## Zr, film, in (0001) orientation,, roughly 13 angstroms thick
GGA-PBEsol results
density of electronic states g(E) within roughly 0.2 eV on either side of the Fermi level: 1.252 states/eV per atom

## C in No. 69, point defect C_i^{0}, calculated in a cell of 24 atoms
SCC-DFTB+LJ (tight binding) results
M_tot per cell: 0.000 Bohr magnetons
maximum local spin moment: 0.000 Bohr magnetons

## zinc-blende CuI(110) surface, 8.4 Å slab
PET-MAD-S 1.6+D3(BJ) (machine-learned potential) results
E_surf: 0.30 J m⁻²

## As2Sb2SeS5, sheet
revPBE results
remark: doubtful
E_vac − E_CBM: 4.60 eV

## In2Bi in P-6m2, (11-20) surface, 5.4 Å film
GGA-PBE results
calculated band gap E_g: 0.00 eV

## CuTi(100) surface in No. 62, 5.2 Å slab
r²SCAN results
remark: doubtful: it includes the strain energy of another functional's geometry
E_surf: 1.94 J m⁻²

## Co6FePt in No. 225
EAM (force field) results
modulus of rigidity (Hill average): 51.66 GPa
polycrystalline Young's modulus (Hill): 141.2 GPa
elastic stiffness coefficient c11: 203.8 GPa
elastic stiffness coefficient c12: 163.5 GPa
elastic stiffness coefficient c44: 95.01 GPa
maximum zone-centre vibrational frequency of the computational cell: 304.7 1/cm

## Mo4S6TeSe, 2D form
GFN1-xTB (tight binding) results
calculated band gap E_g: 1.34 eV

## SnTiHf2S8 in No. 8, 2D form, 1 monolayer
LDA results
conduction-band effective mass: 0.33 mₑ

## Pb3S2Se in P-3m1, (10-10) surface, 3.7 Å film
GGA-PBEsol results
E_vac − E_CBM: 3.66 eV

## Sb2Se3 in No. 62
HSE03 results
calculated band gap E_g: 1.07 eV
experimental value: band gap 1.2 eV (300 K)

## SnO in No. 31, 2D form, 2L
r2SCAN+rVV10 results
E_vac − E_CBM: 3.10 eV
experimental value: SnO (P4/nmm): electron affinity 3.8 eV (printed film about 4 nm thick, UPS)

## filled skutterudite Ru4LaP12, point defect Co_Ru, 1 of 8 replaced
vdW-DF-C09 results
density of electronic states g(E) within roughly 0.4 eV on either side of the Fermi level: 0.180 states/eV per atom

## TiWN2 in No. 164, point defect V_N^{0}, calculated in a cell of 36 atoms
AM05 results
density of electronic states g(E) within roughly 0.4 eV on either side of the Fermi level: 0.357 states/eV per atom

## Nb3SrBa2O9 in No. 164
MACE-MPA-0 (machine-learned potential) results
transverse acoustic velocity v_T in polycrystalline form: 3.413 km/s
Θ_D (elastic): 470.6 K

## MoW3O8 in No. 44
PBE+D3(BJ) results
calculated band gap E_g: 0.74 eV

## Pt
MACE-MPA-0 (machine-learned potential) results
volume: 15.7 Å³ per atom
experimental value: volume 15.09 Å³/atom (diffraction)

## In3As2Sb in No. 119, point defect Si_Sb, 1 of 5 replaced
MACE-MPA-0 (machine-learned potential) results
ΔE_sub: 0.80 eV

## 3R-MoSSe in R3m, sheet, 1 layer
SevenNet-0+D3(BJ) (machine-learned potential) results
ΔE_f: -0.79 eV atom⁻¹

## AlBN2(010) surface in No. 26, 10.0 Å slab
HSE06 results
calculated minimum direct band gap: 3.204 eV

## wurtzite InP in P63mc, (11-20) surface, 6.3 Å film
GGA-PBE results
E_vac − E_CBM: 4.17 eV
experimental value: InP (zincblende, F-43m): electron affinity 4.35 eV (300 K)

## Ni3Nb(100) surface in No. 59, 4.3 Å slab
GGA-PBE results
E_surf: 2.12 J m⁻²

## Cs2H6SnO6 in No. 148
LDA results
conduction-band effective mass: 0.42 mₑ

## MoWSn2S8 in No. 25, point defect Ga_Sn (site 1 of 2), 1 of 4 replaced
rVV10 results
density of electronic states g(E) within roughly 0.4 eV on either side of the Fermi level: 0.381 states/eV per atom

## SnGeSe2 in No. 26
HSE06@PBE results
calculated band gap E_g: 1.15 eV

## SnAgAu2(001) surface in No. 63, 4.9 Å slab
optB88-vdW results
remark: doubtful
density of electronic states g(E) within roughly 0.2 eV on either side of the Fermi level: 0.396 states/eV per atom

## vacancy-ordered double perovskite WCs2Cl6(111) surface, 12.2 Å slab
GGA-PBE results
E_vac − E_F: 3.82 eV

## rock-salt CaS in Fm-3m, (001) surface, 8.5 Å film
GGA-PBEsol results
E_vac − E_CBM: 2.48 eV

## GaIn2Sb3 in No. 44
AM05 results
remark: doubtful: it includes the strain energy of another functional's geometry
ΔE_f: -0.12 eV atom⁻¹

## α-Al2O3 in R-3c, W substituting for Al, 1 in 16
GGA-PBE results
remark: doubtful
maximum local spin moment: 2.232 Bohr magnetons

## Ga3Al3AsP5 in Cm
PBE+D3(BJ) results
directionally averaged hole effective mass (harmonic mean): 0.270 mₑ

## Co2MoB4(100) surface in No. 71, 4.5 Å slab
GGA-PBE results
magnetization M: 0.17 Bohr magnetons per atom